First-principles data

Within DFT-HSE06, a (0 1 0)-oriented GaAlPSb surface (Cm) (film thickness 4.1 Å) is found to have a γ<sub>surf</sub> of 0.47 J/m². a (1 1 0)-oriented Heusler ScPt<sub>2</sub>In surface (film thickness 11.5 Å) was studied in DFT-HSE06 (remark: doubtful: it includes the strain energy of another functional's geometry), where its γ<sub>surf</sub> equals 1.17 J/m². Within DFT-HSE06, the (0001) facet of iron silicide Fe<sub>3</sub>Si (P6<sub>3</sub>/mmc) (film thickness 8.1 Å) is found to have a net magnetization of 2.02 μB per atom. Within PET-OMat-S (machine-learned potential), Y3Pt2PdIn2Sn (Amm2) is found to have a ΔE<sub>f</sub> of -1.00 eV atom⁻¹. In experiments on RbCo2Se2 (I4/mmm), the ordered moment is 0.59 μB (single crystal, for Co, SQUID-VSM magnetisation). Within HSE12, the rubidium cobalt selenide RbCo<sub>2</sub>Se<sub>2</sub> (I4/mmm) (remark: doubtful: the cells may be in different spin or electronic states, so their differences needn't come from the stated change) is found to have a largest local spin magnetic moment μ<sub>spin</sub> of 2.316 μB. Within DFT-HSE06, V<sub>Ga</sub><sup>×</sup> (next to 2 N and 2 P) in Ga<sub>3</sub>NP<sub>2</sub> (Imm2) (pure-element reservoirs, 30-atom supercell) (remark: doubtful: it includes the strain energy of another functional's geometry) is found to have a formation energy of 4.29 eV. Within DFT-PBEsol, intermetallic SrCaIr<sub>2</sub>In<sub>8</sub> (Pmm2) is found to have a V/N of 23.2 Å³ per atom. The (001) surface of Ir2NiO6 (P42/mnm) (4.6 Å film) was studied in DFT-HSE06, where its net magnetization equals 0.22 μB per atom. SrAsP<sub>2</sub> (Cm) was studied in DFT-r2SCAN, where its calculated density equals 3.981 g/cm3, its average distance from each atom to its closest neighbor equals 2.452 Å, its unit cell dimension a equals 9.344 Å, its lattice parameter b equals 7.485 Å, its length of lattice vector c equals 5.824 Å and its conventional unit cell angle β equals 113.1 deg. Within DFT-r2SCAN, intermetallic BaPt<sub>2</sub>InSn (P2<sub>1</sub>/m) is found to have a min. internuclear distance of 2.700 Å. A sheet of PdGeS3 (Cmc21) (2 layers) was studied in rev-vdW-DF2, where its energy of cleavage equals 0.28 J/m². Within PBEsol+DMFT, V2MnSn2Si4 (C2) is found to have a maximum dynamically screened moment of a d shell in the paramagnetic state of 0.868 μB, a largest unscreened (instantaneous) d-shell local moment of 2.112 μB and a quasi-particle mass in units of the bare band mass of 1.668. A neutral Rb interstitial in RbTe (P-62m) (36-atom cell) was studied in DFT-r2SCAN, where its maximum host-atom displacement equals 0.389 Å. A two-dimensional crystal of trigonal lithium uranium bromide (Li2UBr6) (P-31c, No. 163) (layer count 1) was studied in r²SCAN+D3(BJ) (remark: not the ground state), where its electron affinity equals 5.19 eV. Within DFT-PBEsol, Ag<sub>Ga</sub> in rhombohedral LaGaO<sub>3</sub> (R-3c) (1 of 8 replaced) is found to have a substitutional energy of 6.05 eV. V<sub>Pt</sub><sup>×</sup> in intermetallic Fe<sub>5</sub>CoPt<sub>2</sub> (I4/mmm) (periodic cell with 32 atoms) was studied in DFT-PBEsol, where its average outward relaxation of the first-neighbor shell around the defect equals -0.064 Å and its maximum host-atom displacement equals 0.080 Å. Within PET-MAD-S 1.6 (machine-learned potential), Pt substituting for Ag in Au6Ag2Zn3 (C2/m) (1 in 6) is found to have a substitutional energy of -0.52 eV. Within PBEsol+DMFT, Cr<sub>Cu</sub> in chalcopyrite CuAlS<sub>2</sub> (1 of 10 replaced) is found to have a maximum dynamically screened moment of a d shell in the paramagnetic state of 4.694 μB and a largest unscreened (instantaneous) d-shell local moment of 4.728 μB. The (1 1 0) facet of lanthanum bismuth antimonide LaBi<sub>2</sub>Sb<sub>2</sub> (Cmcm) (film thickness 8.8 Å) was studied in DFT-PBEsol, where its work function equals 3.68 eV. As<sub>Te</sub> (site 1 of 7) in ordered WS<sub>0.25</sub>Te<sub>1.75</sub> (P3m1) (1 of 28 replaced) was studied in DFT-PBEsol (remark: doubtful), where its net spin magnetisation per cell equals 0.329 μB and its largest local spin magnetic moment μ<sub>spin</sub> equals 0.072 μB. intermetallic Sr<sub>8</sub>Cu<sub>7</sub>Pd (P-6m2) (well-separated dopants) was studied in CHGNet 0.3.0 (machine-learned potential), where its pair interaction energy E<sub>int</sub> (negative values indicate attraction) equals 0.026 eV. The (1 1 0) facet of iridium palladium silicide IrPdSi<sub>2</sub> (P2<sub>1</sub>/m) (film thickness 8.8 Å) was studied in OFR2 (remark: doubtful: it includes the strain energy of another functional's geometry), where its γ<sub>surf</sub> equals 2.01 J/m². The (1 0 1) facet of platinum selenide PtSe (P4<sub>2</sub>/m) (film thickness 9.6 Å) was studied in DFT-r2SCAN, where its computed minimum direct band gap equals 0.516 eV. The (1 0 0) facet of lanthanum cobalt oxide LaCoO<sub>3</sub> (Pnma) (film thickness 8.0 Å) was studied in DFT-PBEsol, where its near-Fermi-level density of states (DOS, window half-width ≈ 0.2 eV) equals 0.720 states/eV per atom, its degree of spin polarisation around E<sub>F</sub> equals -71.95 % and its largest local spin magnetic moment μ<sub>spin</sub> equals 1.614 μB.